Simulation summary

1. CsRb2PdF5 in P4/mbm: r2SCAN+rVV10 bulk modulus 32 GPa
2. CeCo3B2 (cerium cobalt boride) in No. 191: DFT (PBE) volume 11.1 Å³/atom; vs measured: volume 11.23 Å³/atom (diffraction)
3. CrThSe3 (chromium thorium selenide) in No. 62: DFT (r2SCAN) largest atomic moment 3.46 μB, magnetisation 0.39 T, lead of parallel spins over the best other order 7 meV per magnetic atom
4. AgAu2I3 (silver gold iodide) in No. 12: r2SCAN+rVV10 formation energy -0.12 eV/atom
5. hexagonal MnCoGe: DFT (r2SCAN) largest atomic moment 3.59 μB, size of the spin polarisation at Fermi level 0.0 %; vs measured: ordered moment 2.4 μB (hexagonal Ni2In-type, for Mn, NMR)
6. Sr3Ir2O9 (strontium iridium oxide) in No. 5: r2SCAN+rVV10 formation energy -1.95 eV/atom
7. CdPdCl6 (cadmium palladium chloride) in No. 163: r2SCAN+rVV10 volume 24.6 Å³/atom
8. double perovskite Sr2CaMoO6: DFT (r2SCAN) density 4.90 g/cm³, energy above competing phases -21 meV/atom, cohesive energy 5.77 eV/atom
9. sulvanite-type Cu3TaS4: r2SCANh computed band gap 2.78 eV; vs measured: band gap 2.75 eV (sulvanite)
10. Cu2Fe(CN)4 in No. 12: DFT (r2SCAN) formation energy 0.32 eV/atom
11. BaGdThAs3 (barium gadolinium thorium arsenide) in No. 156: r2SCAN+rVV10 shear modulus 41 GPa, Young's modulus 102 GPa
12. BaF2 (barium fluoride) in No. 63: DFT (PBE) formation energy -3.70 eV/atom; vs measured: BaF2 (Fm-3m): formation enthalpy -286.9 kcal/mol (single crystal, 298 K)
13. Mn-Ir-Au-Al compound Mn6Ir2Au2Al in No. 139: DFT (r2SCAN) computed band gap 0.00 eV
14. ScCoH6 (scandium cobalt hydride) in No. 12: DFT (r2SCAN) density 3.50 g/cm³, energy above competing phases 62 meV/atom, cohesive energy 3.11 eV/atom
15. LaRu2Si2 (lanthanum ruthenium silicide) in No. 139: DFT (r2SCAN) density 7.38 g/cm³, cohesive energy 6.12 eV/atom, states at Fermi level 0.37 per eV per atom
16. Zr-Ga compound ZrGa3 in No. 194: DFT (r2SCAN) formation energy -0.41 eV/atom